Calculated properties

| compound | space group | system | method | remark | result | measured |
|---|---|---|---|---|---|---|
| hexagonal Al3 Hf3 Pt1 Si2 | P-62m | - | MACE-MPA-0 (machine-learned potential) | - | lowest zone-centre optic mode frequency (negative when imaginary) 83.21 cm^-1 | - |
| monoclinic Br3 I2 In3 Tl2 | C2/m | - | PBEsol | - | m_h* (harmonic average over directions) 0.293 mₑ; polycrystalline shear modulus in the Voigt-Reuss-Hill approximation 5.32 GPa; Hill-averaged Young's modulus 14.39 GPa; highest phonon frequency at q = 0 for the cell used in the calculation 95.39 cm^-1; mixing enthalpy with respect to C2/m Tl5Br3I2 and C2/m In5Br3I2 1.116 meV per atom; Hill-averaged Poisson ratio 0.353 | - |
| cubic Ir1 Mg1 Ru1 Ti1 | F-43m | biaxially strained by -2% in the (111) plane | PBEsol+DMFT | - | max. long-lived d moment (PM state) 0.078 μ_B; largest unscreened (instantaneous) d-shell local moment 1.547 μ_B; effective mass enhancement 1.092 | - |
| NaHClBr | Cm | +1.5% biaxial strain in the (100) plane, other dimensions held | r²SCAN | doubtful: two programs disagree under PBEsol | shortest Cl nearest-neighbour distance 1.412 angstrom; longest Cl bond length in the first coordination shell 1.412 angstrom | - |
| RuIrNiAl3 | P3m1 | - | PET-OMat-S (machine-learned potential) | - | volume per atom 13 A^3/atom | - |
| NiCu4Al5 | P4/mmm | - | PBEsol | - | volume per atom 13 A^3/atom | - |
| monoclinic Co1 Mn2 Ni3 | P2/m | - | optB88-vdW | not the ground state | total magnetic moment per atom 1.3 μB/atom | - |
| monoclinic Al4 As2 N1 P1 | Pm | - | rSCAN | doubtful: the gap is so narrow that the bands may be crossed or inverted | computed electronic band gap 0.1 eV | - |
| tetragonal Al3 Pt4 Ti1 | I4/mmm | - | HSEsol | - | volume per atom 14 A^3/atom | - |
| In3Ga2P2Sb3 | R3m | +1% uniaxial strain along [0001] | SevenNet-l3i5 (machine-learned potential) | - | E_strained − E_unstrained 0.561 meV per atom; stress along the uniaxial loading direction (positive for tension) 0.608 GPa | - |
| orthorhombic O8 Pb1 Si2 Sn1 | Cmmm | - | SCAN | - | volume per atom 10 A^3/atom | - |
| tetragonal Be2 Li2 P1 Sb1 | P4mm | fixed Li2Be2PAs cell | LDA | - | computed direct band gap 0.896 eV | - |
| SnTiO3 | P21/m | +1.2% biaxial strain in the (010) plane | rVV10 | - | volume per atom 15 A^3/atom | - |
| triclinic Bi4 O7 | P-1 | biaxially strained by -1% in the (001) plane | r²SCAN | - | a-axis length 6.700 angstrom; b-axis lattice constant 6.940 angstrom; c-axis lattice parameter 7.850 angstrom; mass per unit volume 9.277 g/cm³; nearest-neighbor distance averaged over all atoms 2.132 angstrom; shortest O nearest-neighbour distance 2.055 angstrom | Bi4 O7 (P-1): a = 6.725, b = 6.995, c = 7.796 Å (295 K, synchrotron and neutron powder diffraction, on the paper's own axes) |
| LiSrP | P-6m2 | - | AM05 | without LO-TO splitting | highest phonon wavenumber at q = 0 (without LO–TO splitting) 441 cm^-1 | - |
| orthorhombic Sc3 Zr1 | Cmmm | - | PBEsol | - | N(E) within ~0.2 eV of E_F 1.594 states/eV per atom; Fermi-surface average of v_F 2.189 10⁵ m/s; polycrystalline shear modulus in the Voigt-Reuss-Hill approximation 29.88 GPa; Hill-averaged Young's modulus 77.65 GPa; direction-averaged ω_p 3.617 eV; ρ × λ (directional average) 10.52 10⁻¹⁶ Ω m² | - |
| hexagonal Al1 Rb1 Si1 | P-6m2 | - | HSE06 | - | lowest zone-centre optic mode frequency (negative when imaginary) 79.22 cm^-1 | - |
| monoclinic Al1 Au1 S2 | P2/c | uniaxial [001] strain of +2.25%, laterally clamped | HSE06 | - | computed electronic band gap 1.5 eV | - |
| AgIn2Sb | Cm | - | PET-OMAD-S (machine-learned potential) | - | volume per atom 24 A^3/atom | - |
| ScAuIn | F-43m | - | LDA | - | N(E) within ~0.2 eV of E_F 1.145 states/eV per atom; Fermi-surface average of v_F 2.610 10⁵ m/s; polycrystalline shear modulus in the Voigt-Reuss-Hill approximation 21.91 GPa; Hill-averaged Young's modulus 61.49 GPa; single-crystal elastic constant C11 138.2 GPa; single-crystal elastic constant C12 89.80 GPa | - |
| monoclinic O3 Pt1 Si1 | C2/m | - | PBEsol | doubtful | m_h* (harmonic average over directions) 2.592 mₑ | - |
| monoclinic Be2 Br5 Cl1 Cs2 | Cm | - | r²SCAN | - | m_h* (harmonic average over directions) 1.880 mₑ; highest phonon frequency at q = 0 for the cell used in the calculation 540.1 cm^-1; mixing enthalpy with respect to Cmc21 CsBeCl3 and Cmc21 CsBeBr3 0.538 meV per atom | - |
| monoclinic Mg1 S6 Sr5 | C2/m | [010] axis strained uniaxially by +2.4% | HSE06+BSE | - | refractive index at λ = 589 nm from the Bethe–Salpeter equation 2.372 | - |
| orthorhombic Mo1 Pt1 Ta1 Zn1 | Pmmm | - | MACE-MPA-0 (machine-learned potential) | - | volume per atom 15 A^3/atom | - |